Simulation summary

| compound | symmetry | case | theory | remark | result | expt. |
|---|---|---|---|---|---|---|
| cesium lithium cadmium telluride CsLiCdTe2 | I-4m2, no. 119 | - | PBEsol | - | volume 32.6 Å³/atom | - |
| scandium copper selenide ScCuSe2 | P-3m1, no. 164 | - | vdW-DF3-opt2 | - | formation energy -1.08 eV/atom | - |
| Ba3Sb2O8 | R-3m | -1.2% biaxial strain in the (0001) plane | r2SCAN | without LO-TO splitting | highest zone-center phonon frequency 772 cm-1 | - |
| Mg-Pt-Co-Ni compound Mg3Pt6Co2Ni | C2/m, no. 12 | - | PBEsol+SOC | doubtful: it includes the strain energy of another functional's geometry | energy of mixing from MgPt2Ni and MgPt2Co in the Cmmm structure -0.309 meV/atom | - |
| cesium bismuth oxide Cs2Bi2O5 | P1, no. 1 | - | MACE-MPA-0+D3(BJ) (machine-learned potential) | - | volume 22.6 Å³/atom | - |
| indium nickel bismuth antimonide In4Ni4Bi3Sb | P-43m, no. 215 | - | HSE06 | - | density of states within about 0.4 eV of the Fermi level 0.361 states/eV per atom; highest zone-centre vibration of the computed cell 169.8 cm⁻¹; energy of mixing from InNiSb and InNiBi in the F-43m structure 0.839 meV/atom | - |
| scandium cobalt carbide ScCoC2 | Amm2, no. 38 | at the lattice parameters of YCoC2 | r2SCAN | - | mean distance to the nearest neighbour 1.818 Å; mean distance from the Sc site to its 14 nearest neighbours 2.767 Å | - |
| YLuZr | P3m1 | - | PBEsol | without LO-TO splitting | highest zone-center phonon frequency 142 cm-1 | - |
| ordered Sr0.5Ca0.5AuGa | P-3m1, no. 164 | - | r2SCAN+SOC | - | formation energy -0.75 eV/atom | - |
| M'-yttrium orthotantalate | P2/c, no. 13 | - | CAM-B3LYP | - | theoretical band gap 8.89 eV | optical gap = 5.1 eV (at an unstated temperature, from absorption and luminescence, on a powder) |
| HgCd4SeTe4 | R3m | - | PET-OMAD-S+D3(BJ) (machine-learned potential) | - | volume 31.9 Å³/atom | - |
| LuInB2O6 | R-3, no. 148 | - | r2SCAN | without LO-TO splitting | highest zone-center phonon frequency 1241 cm-1 | - |
| rubidium cesium sulfide RbCsS | P4/nmm, no. 129 | - | PBEsol | - | volume 37.9 Å³/atom | - |
| La-Cu-Sn compound La2Cu2Sn | Immm, no. 71 | - | optB88-vdW | - | density of states within about 0.2 eV of the Fermi level 0.789 states/eV per atom | - |
| B12AsP | R3m | - | r2SCAN | - | formation energy -0.27 eV/atom | - |
| ordered AgAlSe0.5S1.5 | C2, no. 5 | - | HSE06 | - | density 4.160 g/cm³; mean distance to the nearest neighbour 2.355 Å; lattice constant a 11.96 Å; lattice constant b 5.769 Å; lattice constant c 5.851 Å; β of the conventional cell 118.4 ° | - |
| Co-Pd compound Co4Pd5 | I4/mmm, no. 139 | - | PBEsol+DMFT | - | theoretical band gap 0.00 eV | - |
| indium mononitride (InN) | F-43m, no. 216 | P = 5 GPa | PBEsol | - | volume 14.9 Å³/atom | InN (P63mc) at ambient pressure: volume = 15.39 Å³/atom (diffraction) |
| Bi4S3 | R-3m | - | r2SCAN+D3(BJ) | - | theoretical band gap 0.00 eV | - |
| barium copper silver nitride Ba2CuAgN | P4/mmm, no. 123 | - | HSE06 | - | volume 25.1 Å³/atom | - |
| AuInTe2 | P1 | - | HSE06 | - | volume 33.3 Å³/atom | - |
| sodium tantalum bismuth oxide Na2TaBiO6 | R3, no. 146 | - | PBEsol | - | elastic constant C13 92.15 GPa; elastic constant C33 186.8 GPa; elastic constant C44 64.73 GPa; Poisson's ratio (Hill average) 0.278; longitudinal speed of sound in a polycrystal 5.558 km/s; transverse speed of sound in a polycrystal 3.080 km/s | - |
| titanium tungsten molybdenum silicide TiW2MoSi8 | Cmmm, no. 65 | - | r2SCAN+SOC | - | volume 13.5 Å³/atom | - |
| sodium silver thallium chloride NaAg2TlCl6 | R3, no. 146 | - | WC | - | lowest optical phonon at the zone centre (negative if imaginary) 38.63 cm⁻¹ | - |
| Re3Si4 | I4/mmm | at 4 GPa | PBEsol | - | density of states within about 0.2 eV of the Fermi level 0.386 states/eV per atom | - |
| Ni-Au-Al compound NiAuAl2 | R3m, no. 160 | - | PBEsol | - | density of states within about 0.2 eV of the Fermi level 0.496 states/eV per atom; mean Fermi velocity 5.177 10⁵ m/s; shear modulus (Hill average) 38.92 GPa; Young's modulus (Hill average) 106.0 GPa; elastic constant C11 154.4 GPa; elastic constant C12 108.3 GPa | - |
| ordered Mg0.4Cd0.6S0.6Se0.4 | R3m, no. 160 | -3% (0001) biaxial strain | optB88-vdW | - | theoretical smallest direct gap 0.675 eV | - |
| Pb2In2STe4 | R3m, no. 160 | - | r2SCAN | - | density of states within about 0.2 eV of the Fermi level 0.220 states/eV per atom | - |
| Ta-V-Rh compound Ta3VRh4 | I4/mmm, no. 139 | - | r2SCAN | without LO-TO splitting | highest zone-center phonon frequency 234 cm-1 | - |
| potassium sodium magnesium telluride KNaMgTe2 | I-4m2, no. 119 | - | HSE06 | - | density 3.315 g/cm³; mean distance to the nearest neighbour 3.126 Å; lattice constant a 4.728 Å; lattice constant c 15.31 Å; mean distance from the Mg site to its 8 nearest neighbours 3.131 Å | - |
| RbCsAu4P2 | I-4m2 | - | r2SCAN | - | transverse speed of sound in a polycrystal 0.834 km/s; elastic Debye temperature 88.06 K | - |
| Li4AuI2Cl | P2/m, no. 10 | - | PBEsol | - | mean electron effective mass 0.25 m_e | - |